{"formula": "PtMgSrGe₂", "sg": "I4̄m2, #119", "case": "biaxially strained by +0.75% in the (001) plane", "xc": "PET-MAD-S 1.6 (machine-learned potential)", "remark": "without LO-TO splitting", "highest optical phonon frequency at Γ [cm⁻¹]": 284}
{"formula": "ZnCa₂SSe₂", "sg": "Cmc2₁, #36", "xc": "MACE-MPA-0 (machine-learned potential)", "remark": "without LO-TO splitting", "highest optical phonon frequency at Γ [cm⁻¹]": 296}
{"formula": "PoGa₂Se₄", "sg": "I4/m, #87", "xc": "DFT-PBEsol", "remark": "without LO-TO splitting", "highest optical phonon frequency at Γ [cm⁻¹]": 280}
{"formula": "SnZrRa₂O₆", "sg": "Fm3̄m, #225", "case": "biaxially strained by +2% in the (001) plane", "xc": "DFT-PBEsol", "remark": "without LO-TO splitting", "highest optical phonon frequency at Γ [cm⁻¹]": 709}
{"formula": "ordered ZnS₀.₈Se₀.₂", "sg": "R3m, #160", "xc": "DFT-PBEsol", "remark": "without LO-TO splitting", "highest optical phonon frequency at Γ [cm⁻¹]": 335}
{"formula": "HfRb₂Br₄I₂", "sg": "C2/m, #12", "case": "uniaxial [010] strain of -1.2%", "xc": "DFT-r2SCAN", "remark": "without LO-TO splitting", "highest optical phonon frequency at Γ [cm⁻¹]": 198}
{"formula": "Ir₃Rb₂CsS₆", "sg": "Cm, #8", "xc": "DFT-r2SCAN", "remark": "without LO-TO splitting", "highest optical phonon frequency at Γ [cm⁻¹]": 364}
{"formula": "MnAlSi", "sg": "I4mm", "xc": "DFT-HSE06", "remark": "without LO-TO splitting", "highest optical phonon frequency at Γ [cm⁻¹]": 527}
{"formula": "MoNa₂F₅", "sg": "P4/mmm, #123", "xc": "PET-OMat-S (machine-learned potential)", "remark": "not the ground state; without LO-TO splitting", "highest optical phonon frequency at Γ [cm⁻¹]": 653}
{"formula": "Cs₆B₂AsP₃", "sg": "P1, #1", "xc": "MACE-MPA-0 (machine-learned potential)", "remark": "without LO-TO splitting", "highest optical phonon frequency at Γ [cm⁻¹]": 1095}
{"formula": "NbYO₄", "sg": "P2/c, #13", "case": "at a pressure of 2.5 GPa", "observed": "NbYO4 (M fergusonite (monoclinic), C2/c) at ambient pressure: highest zone-centre phonon 815 cm⁻¹ (powder, Raman-active modes only, Raman spectroscopy)", "xc": "DFT-r2SCAN", "remark": "without LO-TO splitting", "highest optical phonon frequency at Γ [cm⁻¹]": 812}
{"formula": "K₅H₄Cl", "sg": "Immm, #71", "xc": "SevenNet-0 (machine-learned potential)", "remark": "without LO-TO splitting", "highest optical phonon frequency at Γ [cm⁻¹]": 611}
{"formula": "Cu₃AgPt₂", "sg": "P4/mmm, #123", "xc": "DFT-PBEsol", "remark": "without LO-TO splitting", "highest optical phonon frequency at Γ [cm⁻¹]": 235}
{"formula": "AuKS", "sg": "Pnma, #62", "xc": "PET-OMAD-S (machine-learned potential)", "remark": "without LO-TO splitting", "highest optical phonon frequency at Γ [cm⁻¹]": 339}
{"formula": "Cs2H6GeO6", "sg": "R-3", "xc": "optPBE-vdW", "remark": "without LO-TO splitting", "highest optical phonon frequency at Γ [cm⁻¹]": 3573}
{"formula": "CrB-type SrSi", "xc": "DFT-HSE06", "remark": "without LO-TO splitting", "highest optical phonon frequency at Γ [cm⁻¹]": 353}
{"formula": "Ti₃ZrHf₂N₆", "sg": "C2/m, #12", "case": "uniaxial [100] strain of +1.6%", "xc": "DFT-r2SCAN", "remark": "without LO-TO splitting", "highest optical phonon frequency at Γ [cm⁻¹]": 553}
{"formula": "VNO₅", "sg": "P4/nmm, #129", "xc": "BEEF-vdW", "remark": "without LO-TO splitting", "highest optical phonon frequency at Γ [cm⁻¹]": 1073}
{"formula": "NbMo4", "sg": "R-3m", "xc": "DFT-HSE06", "remark": "without LO-TO splitting", "highest optical phonon frequency at Γ [cm⁻¹]": 254}
{"formula": "AlGaAsSb", "sg": "P3m1, #156", "xc": "DFT-r2SCAN", "remark": "without LO-TO splitting", "highest optical phonon frequency at Γ [cm⁻¹]": 324}
{"formula": "Hf2MoAu", "sg": "P4/mmm", "xc": "DFT-PBEsol", "remark": "without LO-TO splitting", "highest optical phonon frequency at Γ [cm⁻¹]": 198}
{"formula": "Sn₂MgBeAs₄", "sg": "I4̄2m, #121", "xc": "DFT-r2SCAN", "remark": "without LO-TO splitting", "highest optical phonon frequency at Γ [cm⁻¹]": 485}
{"formula": "PtNi2Ga", "sg": "I-4m2", "xc": "DFT-HSE06", "remark": "doubtful; without LO-TO splitting", "highest optical phonon frequency at Γ [cm⁻¹]": 244}
{"formula": "SnPb₃O₆", "sg": "R3̄, #148", "case": "at a pressure of 1.5 GPa", "xc": "PET-OMat-S (machine-learned potential)", "remark": "without LO-TO splitting", "highest optical phonon frequency at Γ [cm⁻¹]": 616}
{"formula": "Sb₂SSeTe", "sg": "P2₁/m, #11", "case": "biaxially strained by +1% in the (010) plane", "xc": "MACE-MPA-0+D3(BJ) (machine-learned potential)", "remark": "without LO-TO splitting", "highest optical phonon frequency at Γ [cm⁻¹]": 234}
{"formula": "Al₇P₃As₃Sb", "sg": "R3m, #160", "xc": "PET-MAD-S 1.6 (machine-learned potential)", "remark": "without LO-TO splitting", "highest optical phonon frequency at Γ [cm⁻¹]": 459}
{"formula": "BaAg2Ga", "sg": "R-3m", "xc": "DFT-HSE06", "remark": "without LO-TO splitting", "highest optical phonon frequency at Γ [cm⁻¹]": 156}
{"formula": "CuPtLaCa", "sg": "Amm2, #38", "xc": "DFT-HSE06", "remark": "without LO-TO splitting", "highest optical phonon frequency at Γ [cm⁻¹]": 175}
{"formula": "Br", "sg": "R3̄m, #166", "observed": "Br (Cmce): highest zone-centre phonon 301 cm⁻¹ (Raman spectroscopy)", "xc": "rVV10", "remark": "without LO-TO splitting", "highest optical phonon frequency at Γ [cm⁻¹]": 244}
{"formula": "Ti₃O", "sg": "R3̄c, #167", "xc": "MACE-MPA-0 (machine-learned potential)", "remark": "without LO-TO splitting", "highest optical phonon frequency at Γ [cm⁻¹]": 380}
{"formula": "V₂Mn₃O₈", "sg": "P1̄, #2", "case": "cell parameters taken from Zn₃V₂O₈", "xc": "CHGNet 0.3.0 (machine-learned potential)", "remark": "without LO-TO splitting", "highest optical phonon frequency at Γ [cm⁻¹]": 749}
{"formula": "Hf2RuAl3", "sg": "R-3m", "xc": "N12", "remark": "without LO-TO splitting", "highest optical phonon frequency at Γ [cm⁻¹]": 486}